B2 NiMn(110) surface (Pm-3m), film 8.1 angstroms in thickness by PBEsol -> work function Φ 4.69 eV
tetragonal As2 Co1 Li2 Mn1 (P-4m2) by PBE (remark: doubtful) -> atomic volume 15.2 Å^3/atom
As2 Bi2 Sb2 Se2 Te7, freestanding sheet by PBE -> theoretical width of the largest electronic gap close to E$_{F}$ 0.389 eV, theoretical E$_{LUMO}$ − E$_{HOMO}$ 0.389 eV
monoclinic Br3 In1 (C2/m), freestanding sheet, 2-layer stack by PBE+D3(BJ) -> VBM depth below vacuum 7.21 eV
clausthalite (PbSe) by PET-MAD-S 1.6 (machine-learned potential) -> VRH shear modulus G 21.88 GPa, E$_{Hill}$ 56.88 GPa, elastic stiffness constant C$_{11}$ 111.3 GPa, elastic stiffness constant C$_{12}$ 15.37 GPa, elastic stiffness constant C$_{44}$ 12.13 GPa, polycrystalline Poisson's ratio ν (Hill average) 0.300; vs measured: shear modulus = 25.4 GPa, Young's modulus = 65.2 GPa (300 K, from measured sound speeds, ultrasonic pulse-echo), C11 = 123.7 GPa (300 K), C12 = 19.7 GPa (rock salt, 77.4 K), C44 = 15.53 GPa (cubic, single crystal, 298 K), Poisson's ratio = 0.291 (isotropic average of measured elastic constants)
InAl3, (0001) film, about 8 Å thick by MS2 -> work function Φ 3.95 eV
brucite-type H$_{2}$NiO$_{2}$, N substitutional on O, 16.7% N doping, +0.75% biaxial strain in the (0001) plane by rev-vdW-DF2 -> total magnetic moment per cell 5 μB, largest local magnetic moment (spin contribution) 1.317 μB
monoclinic Br10 Cl1 I1 Rb12 (C2/m) by PBEsol+D3 (remark: doubtful: it includes the strain energy of another functional's geometry) -> ΔH$_{mix}$ relative to Rb$_{6}$ClBr$_{5}$ (C2/m) and Rb$_{6}$IBr$_{5}$ (C2/m) -0.424 meV atom⁻¹
monoclinic Cd2 S3 Te3 Zn4 (Cm), P substitutional on Te (site 2 of 3), 1/9 substitution by r2SCAN (remark: doubtful) -> substitution energy 1.01 eV
trigonal Au1 Cu1 Sn2(10-10) surface (P-3m1), film 11.0 angstroms in thickness by optB88-vdW (remark: doubtful) -> DOS near E$_{F}$ (about ±0.2 eV) 0.438 states/eV per atom
HfPtSi2 (Pmn21), (100) surface, 6.2 Å film by PBE -> mean nearest-neighbour (NN) spacing 2.546 Å, film thickness t from the outermost nuclear positions 4.434 Å, shortest interatomic contact 2.427 Å
m-HfO$_{2}$, neutral O interstitial, 24-atom cell, O-rich growth conditions by MACE-MPA-0+D3(BJ) (machine-learned potential) -> energy of formation 1.64 eV
ordered Sn$_{0.5}$Si$_{0.5}$STe, freestanding sheet by PBE -> lattice parameter a 3.566 Å, b-axis length 6.772 Å, mean nearest-neighbour (NN) spacing 2.515 Å, z$_{max}$ − z$_{min}$ of the atomic positions 3.195 Å, mean bond length at the Te site for 3-fold coordination 2.849 Å
hexagonal Fe1 Ni1(11-20) surface (P-6m2), film 8.6 angstroms in thickness by PBE (remark: doubtful: it includes the strain energy of another functional's geometry) -> surface energy per unit area 2.44 J/m^2
In3GaSb4 (R3m), neutral In-on-Sb antisite (site 4 of 4), 32-atom cell by r2SCAN -> DOS near E$_{F}$ (about ±0.4 eV) 0.160 states/eV per atom
NiCuSi (F-43m), (110) surface, 7.6 Å film by PBEsol -> work function Φ 4.76 eV